Simulation summary

1. Mn₂NiAl₃ (space group No. 123): DFT-r2SCAN formation energy from the elements -0.43 eV per atom
2. LaCuAl (space group No. 189): BEEF-vdW formation energy from the elements -0.39 eV per atom
3. β-manganese dioxide (space group No. 136): DFT-HSE06 formation energy from the elements -1.63 eV per atom; vs expt.: formation enthalpy = -520 kJ/mol, or -1.8 eV/atom (298 K, Kubaschewski thermochemical tables)
4. In₂Sn₂O₅ (space group No. 12): r2SCAN+rVV10 formation energy from the elements -1.36 eV per atom